Calculated properties

Task: estimate the DFT-r2SCAN result for Nb2WTiSi4 (space group Pmm2).
Answer: cell length a 3.260 Å, b-axis lattice constant 7.806 Å, unit-cell parameter c 4.828 Å, theoretical density 7.163 g/cm³ and average distance from each atom to its closest neighbor 2.607 Å

Q: What does DFT-PBEsol give for GaAl2P3 (space group Imm2) (+2% biaxial strain in the (001) plane)?
A: The cell length a is 3.939 Å, the b-axis lattice constant is 11.82 Å, the unit-cell parameter c is 5.348 Å, the theoretical density is 2.890 g/cm³, the average distance from each atom to its closest neighbor is 2.379 Å and the distance from aluminum to the closest atom in its first coordination shell is 2.380 Å.

Q: What does DFT-r2SCAN give for IrAg2Cu3 (space group P2/m)?
A: The cell length a is 4.507 Å, the b-axis lattice constant is 2.733 Å, the unit-cell parameter c is 6.792 Å, the theoretical density is 11.98 g/cm³, the average distance from each atom to its closest neighbor is 2.572 Å and the β angle of the conventional unit cell is 97.51 °.

Q: What does DFT-HSE06 give for RbFeSe2 (space group C2/c) ((010) plane strained biaxially by +0.8%)?
A: The cell length a is 7.702 Å, the b-axis lattice constant is 12.26 Å, the unit-cell parameter c is 5.873 Å, the theoretical density is 3.883 g/cm³, the average distance from each atom to its closest neighbor is 2.704 Å and the distance from iron to the closest atom in its first coordination shell is 2.385 Å.
Experiment gives RbFeSe2 (C2/c) a = 7.476, b = 12.1, c = 5.666 Å (295 K, powder X-ray diffraction, on the paper's own axes).

Q: What does DFT-r2SCAN give for Mg2ZnCdTe4 (space group Pm) ((001) plane strained biaxially by +2.4%)?
A: The cell length a is 7.598 Å, the b-axis lattice constant is 4.619 Å, the unit-cell parameter c is 7.675 Å, the theoretical density is 4.542 g/cm³, the average distance from each atom to its closest neighbor is 2.754 Å and the distance from cadmium to the closest atom in its first coordination shell is 2.838 Å.

Task: estimate the DFT-r2SCAN result for CeFeGe3 (space group I4mm) (2.5 GPa).
Answer: cell length a 4.231 Å, unit-cell parameter c 9.811 Å, theoretical density 7.824 g/cm³, average distance from each atom to its closest neighbor 2.419 Å, distance from iron to the closest atom in its first coordination shell 2.228 Å and largest Fe–ligand distance in the first coordination shell 2.299 Å
In the lab, CeFeGe3 (BaNiSn3 type, I4mm) at ambient pressure shows a = 4.337 Å.

Q: What does DFT-r2SCAN give for IrRh3 (space group Pmmm)?
A: The cell length a is 2.693 Å, the b-axis lattice constant is 3.812 Å, the unit-cell parameter c is 5.388 Å, the theoretical density is 15.04 g/cm³ and the average distance from each atom to its closest neighbor is 2.684 Å.

Q: What does DFT-r2SCAN give for GaAl6As7 (space group R3m)?
A: The cell length a is 4.015 Å, the unit-cell parameter c is 68.81 Å, the theoretical density is 3.922 g/cm³ and the average distance from each atom to its closest neighbor is 2.457 Å.

Task: estimate the DFT-r2SCAN result for Ba3Mg3SbAs2H3 (space group R3).
Answer: cell length a 7.938 Å, unit-cell parameter c 15.62 Å, theoretical density 4.440 g/cm³ and average distance from each atom to its closest neighbor 2.296 Å

Task: estimate the DFT-r2SCAN result for Mg2CuGa3 (space group Pmm2) (remark: doubtful: the k-mesh, or the interpolation on it, may be too coarse).
Answer: cell length a 3.164 Å, b-axis lattice constant 4.312 Å and unit-cell parameter c 7.466 Å

Task: estimate the DFT-r2SCAN result for MgZnSeS (space group P1) ((001) plane strained biaxially by +1.2%).
Answer: cell length a 3.894 Å, b-axis lattice constant 6.307 Å, unit-cell parameter c 7.551 Å, theoretical density 3.698 g/cm³, average distance from each atom to its closest neighbor 2.412 Å and distance from sulfur to the closest atom in its first coordination shell 2.319 Å

Task: estimate the DFT-r2SCAN result for Mo2IrSi3 (space group P4/mmm).
Answer: cell length a 2.999 Å, unit-cell parameter c 9.015 Å, theoretical density 9.591 g/cm³, average distance from each atom to its closest neighbor 2.584 Å, distance from iridium to the closest atom in its first coordination shell 2.625 Å and largest Ir–ligand distance in the first coordination shell 2.625 Å

Task: estimate the DFT-r2SCAN result for MgAgCl3 (space group P-31m).
Answer: cell length a 6.623 Å, unit-cell parameter c 6.102 Å, theoretical density 3.418 g/cm³ and average distance from each atom to its closest neighbor 2.500 Å

Q: What does DFT-HSE06 give for In3Al3Sb2As4 (space group P3m1) (3 GPa)?
A: The cell length a is 4.220 Å, the unit-cell parameter c is 20.64 Å, the theoretical density is 5.053 g/cm³, the average distance from each atom to its closest neighbor is 2.533 Å, the distance from aluminum to the closest atom in its first coordination shell is 2.418 Å and the largest Al–ligand distance in the first coordination shell is 2.623 Å.

Q: What does DFT-r2SCAN give for NaRuF6 (space group R-3) (remark: doubtful)?
A: The cell length a is 5.231 Å.
Measurements on NaRuF6 (R-3) find a = 5.31, c = 14.77 Å (powder XRD).

Task: estimate the DFT-r2SCAN result for FePt5 (space group Cmmm).
Answer: cell length a 3.889 Å, b-axis lattice constant 11.69 Å, unit-cell parameter c 3.932 Å, theoretical density 19.17 g/cm³ and average distance from each atom to its closest neighbor 2.710 Å

Task: estimate the DFT-r2SCAN result for Li7O2Cl3 (space group I4/mmm) (1.5 GPa).
Answer: cell length a 3.790 Å, unit-cell parameter c 20.22 Å, theoretical density 2.136 g/cm³, average distance from each atom to its closest neighbor 2.054 Å, distance from oxygen to the closest atom in its first coordination shell 1.881 Å and largest O–ligand distance in the first coordination shell 1.916 Å

Q: What does DFT-HSE06 give for ordered Si0.125Ge0.875 (space group P-4m2) (-1% uniaxial strain parallel to [110])?
A: The cell length a is 3.985 Å, the unit-cell parameter c is 11.30 Å, the theoretical density is 4.963 g/cm³, the average distance from each atom to its closest neighbor is 2.438 Å, the distance from germanium to the closest atom in its first coordination shell is 2.416 Å and the largest Ge–ligand distance in the first coordination shell is 2.454 Å.

Q: What does DFT-PBEsol give for TlHBr (space group Immm)?
A: The cell length a is 4.591 Å, the b-axis lattice constant is 4.593 Å, the theoretical density is 5.364 g/cm³ and the average distance from each atom to its closest neighbor is 2.293 Å.

Task: estimate the DFT-HSE06 result for In5AlP4As2 (space group P3m1) ((0001) plane strained biaxially by +1.6%).
Answer: cell length a 4.230 Å, unit-cell parameter c 20.35 Å, theoretical density 4.606 g/cm³, average distance from each atom to its closest neighbor 2.539 Å, distance from arsenic to the closest atom in its first coordination shell 2.551 Å and largest As–ligand distance in the first coordination shell 2.658 Å

Q: What does DFT-r2SCAN give for dinickel boride (space group I4/mcm) (+2.4% uniaxial strain parallel to [001])?
A: The cell length a is 4.896 Å, the unit-cell parameter c is 4.315 Å, the theoretical density is 8.231 g/cm³, the average distance from each atom to its closest neighbor is 2.112 Å, the distance from nickel to the closest atom in its first coordination shell is 2.112 Å and the largest Ni–ligand distance in the first coordination shell is 2.730 Å.
Experimentally, unstrained Ni2B (CuAl2 type, I4/mcm) has a density of 7.9 g/cm³. Experimentally, unstrained Ni2B (I4/mcm) has a = 4.99 Å.

Task: estimate the DFT-r2SCAN result for brookite TiO2 (space group Pbca).
Answer: cell length a 5.131 Å, b-axis lattice constant 9.191 Å, unit-cell parameter c 5.456 Å, theoretical density 4.124 g/cm³, average distance from each atom to its closest neighbor 1.877 Å and distance from oxygen to the closest atom in its first coordination shell 1.857 Å
In experiments on it, a = 9.19 Å (oP24, on the paper's own axes) and the density is 4.17 g/cm³ (brookite, given as relative density).

Q: What does DFT-r2SCAN give for CdAlGaSe3Te (space group P1) ((100) plane strained biaxially by -1.5%)?
A: The cell length a is 5.959 Å, the b-axis lattice constant is 5.890 Å, the unit-cell parameter c is 6.746 Å, the theoretical density is 4.972 g/cm³, the average distance from each atom to its closest neighbor is 2.468 Å and the distance from gallium to the closest atom in its first coordination shell is 2.416 Å.

Task: estimate the DFT-HSE06 result for ScInSe2 (space group P63/mmc) ((0001) plane strained biaxially by -2%).
Answer: cell length a 3.827 Å, unit-cell parameter c 15.61 Å, theoretical density 5.330 g/cm³, average distance from each atom to its closest neighbor 2.831 Å, distance from scandium to the closest atom in its first coordination shell 2.700 Å and largest Sc–ligand distance in the first coordination shell 2.700 Å